Calculated properties

hexagonal cadmium selenide, -3% biaxial strain in the (0001) plane, other dimensions held; PBE+D3(BJ); calculated band gap: 0.66 eV [lab value: unstrained CdSe (P63mc): band gap 1.7 eV (bulk)]
rocksalt rubidium iodide (Fm3̄m); GW (G0W0@PBE); calculated band gap: 5.96 eV [lab value: band gap 6.1 eV (rocksalt)]
ScInN₂ (P4̄m2), +2.4% uniaxial strain along [001], other dimensions held; r²SCANh; calculated band gap: 2.21 eV
TaNbN2 (P-6m2); vdW-DF-C09; calculated band gap: 0.00 eV
InAlPAs (P3m1), +1.5% biaxial strain in the (0001) plane; GW (G0W0@PBEsol); calculated band gap: 1.75 eV
rock-salt RbCl (Fm-3m); HSE06+D3(BJ); calculated band gap: 6.38 eV [lab value: band gap 8.2 eV (NaCl type)]
zinc-blende InP (F-43m), +2% biaxial strain in the (111) plane, other dimensions held; GW (G0W0@PBE); calculated band gap: 0.94 eV [lab value: unstrained InP (zincblende, F-43m): band gap 1.42 eV (direct)]
6H-silicon carbide, -0.8% uniaxial strain along [0001]; PBE0@PBE; calculated band gap: 3.54 eV [lab value: unstrained SiC (6H, P63mc): band gap 3.0 eV (298 K)]
Na₃LiH₄ (Pm3̄m); PBE0@PBE; calculated band gap: 5.24 eV
SrZn₂Sb₂ (P3̄m1), +4.5% biaxial strain in the (0001) plane; r2SCAN; calculated band gap: 0.00 eV [lab value: unstrained SrZn2Sb2 (P-3m1): band gap 0.27 eV (polycrystal, thermal gap from the Seebeck maximum)]
TaNbRu2 (P4/mmm); PBEsol; calculated band gap: 0.00 eV
KZnSb (P63/mmc); PBEsol; calculated band gap: 0.60 eV
ScYN2 (P4/nmm), on the lattice of ScInN2; AM05; calculated band gap: 0.00 eV
Al₂PAs (P4̄m2), +3% biaxial strain in the (001) plane; GW (G0W0@PBEsol); calculated band gap: 1.72 eV
B1 lead telluride, +1.5% biaxial strain in the (001) plane, other dimensions held; PBEsol; calculated band gap: 0.70 eV [lab value: unstrained PbTe (Fm-3m): band gap 0.32 eV (298 K)]
PtCu₃ (Pm3̄m), +0.75% biaxial strain in the (111) plane; PBEsol; calculated band gap: 0.00 eV [lab value: unstrained PtCu3 (ordered L1_2, Pm-3m): band gap 0 eV (metallic, no gap)]
löllingite (iron diarsenide); GW (G0W0@PBEsol); calculated band gap: 0.44 eV [lab value: band gap 0.22 eV (298 K)]
SrGaSnH (P3m1), on the lattice of SrGaGeH; HSE06@PBE; calculated band gap: 0.54 eV
BAl₂As₂Sb (I4̄m2); PBE; calculated band gap: 0.23 eV
marcasite iron(II) disulfide; HSE06; calculated band gap: 2.12 eV
L21 TiNi₂Sn, at 6 GPa; LDA; calculated band gap: 0.00 eV [lab value: TiNi2Sn (Heusler, Fm-3m) at ambient pressure: band gap 0 eV (a metal, no gap)]
beta-lithium antimonide, -0.8% uniaxial strain along [110]; HSE06@PBE; calculated band gap: 1.18 eV [lab value: unstrained Li3Sb (β, Fm-3m): band gap 1.25 eV]
B2 ScRu (Pm-3m), -0.5% biaxial strain in the (001) plane; PBEsol+SOC; calculated band gap: 0.00 eV
SrLa (P4/mmm); PBEsol; calculated band gap: 0.00 eV
B6O (R-3m); PBEsol; calculated band gap: 1.84 eV
cubic lead magnesium tungstate, on the lattice of Ba2MgWO6; WC; calculated band gap: 2.50 eV
rocksalt sodium fluoride (Fm3̄m); PBE0@PBE; calculated band gap: 9.29 eV [lab value: band gap 11.5 eV]
half-Heusler ScNiSb, +1.5% biaxial strain in the (001) plane; PBEsol+SOC; calculated band gap: 0.16 eV [lab value: unstrained ScNiSb (F-43m): band gap 0.38 eV (Arrhenius fit of resistivity)]
Na₂HgO₂ (I4/mmm), -3% biaxial strain in the (001) plane; PBE+D3(BJ); calculated band gap: 1.61 eV
beta-cristobalite silica (I4̄2d), +3% biaxial strain in the (001) plane; HSE06@PBE; calculated band gap: 7.53 eV [lab value: unstrained SiO2 (phase not stated): band gap 9.0 eV (300 K)]
LiBaBi (P6₃/mmc), on the lattice of LiBaSb; LDA; calculated band gap: 0.35 eV
c-boron nitride; HSE06@PBE; calculated band gap: 5.86 eV [lab value: band gap 6.4 eV (zincblende, 300 K)]